Computed values

GdTeBr [Pnma]; r2SCAN+rVV10; bulk modulus B 39 GPa
LiTa3N4 [P-3m1], (0001) facet; r2SCAN meta-GGA; surface formation energy 1.00 J/m2
Co5O8 [P-3m1]; r2SCAN+U+rVV10; theoretical smallest valence-to-conduction band separation at the same k-point 1.00 eV
NaVO3 (sodium metavanadate) [P4mm]; r2SCAN+rVV10; formation energy per atom -2.46 eV per atom [experiment: NaVO3 (C2/c): formation enthalpy -1150 kJ/mol, or -2.38 eV/atom]
cubic perovskite BaNbO3; r2SCAN+rVV10; shear modulus G 102 GPa; E 259 GPa
Sn (tin) [P4_32_12]; r2SCAN+rVV10; shear modulus G 28 GPa; E 68 GPa [experiment: Sn (I41/amd): shear modulus 20 GPa; Sn (β (tetragonal), I41/amd): Young's modulus 44 GPa]
Cu4TiTe4 [I-42m]; r2SCANh; cell volume per atom 23.9 Å³/atom
LaReO4(CO3) [Pca2_1]; r2SCAN+rVV10; formation energy per atom -2.31 eV per atom
Ti2GaGeC [P2_1/m]; r2SCAN meta-GGA; crystallographic density Dx 5.67 g cm⁻³; energy relative to competing phases 49 meV/atom; cohesive energy 5.42 eV per atom; density of states at the Fermi level 0.38 per eV per atom
Hf9Re4B [P6_3/mmc]; r2SCAN meta-GGA; bulk modulus B 175 GPa
CaGa4O7 [C2/c]; HSE06 hybrid DFT; theoretical smallest valence-to-conduction band separation at the same k-point 4.48 eV
Lu2HgSe2S2 [C2/m]; r2SCAN+rVV10; crystallographic density Dx 7.20 g cm⁻³; cohesive energy 4.63 eV per atom
TaOsB [Pnma], (112) facet; r2SCAN meta-GGA; surface formation energy 2.56 J/m2
A15 Mo3Ir, (221) facet; DFT (PBEsol); surface formation energy 3.24 J/m2
CsTi2W8Si20N40 [Pm]; r2SCAN meta-GGA (remark: the magnetic order is undecided); magnetic moment per atom 0.01 μ_B/atom
Ca3Nb4O12Cl2 [C2/c]; r2SCAN meta-GGA; formation energy per atom -3.06 eV per atom